{"formula": "Pd (111) surface", "xc": "r2SCAN meta-GGA", "energy of hydrogen adsorption with the regularized-restored SCAN (r²SCAN) functional [eV]": -0.62, "adsorption energy of CO calculated with the r²SCAN functional [eV]": -2.09, "atomic hydrogen adsorption energy minus CO adsorption energy from the r²SCAN meta-GGA [eV]": 1.47}
{"formula": "Sr8Cu4Mn6O15S4", "sg": "C2/m", "xc": "r2SCAN+rVV10", "mass density [g cm⁻³]": 5.38, "E_compound − E_competing phases [meV/atom]": 19, "cohesive energy [eV per atom]": 5.19, "DOS at EF [per eV per atom]": 0.06}
{"formula": "Sr9Cu2Zn4O14", "sg": "C2/m", "xc": "r2SCAN meta-GGA", "volume per atom [Å3/atom]": 15, "experiment": "volume = 15.44 Å³/atom (diffraction)"}
{"formula": "monoclinic Cu2Al2TeS3", "sg": "C2", "case": "neutral vacancy on the Te sublattice", "xc": "HSE06 hybrid DFT", "change in total cell magnetization due to one vacancy [Bohr magnetons]": 0.00}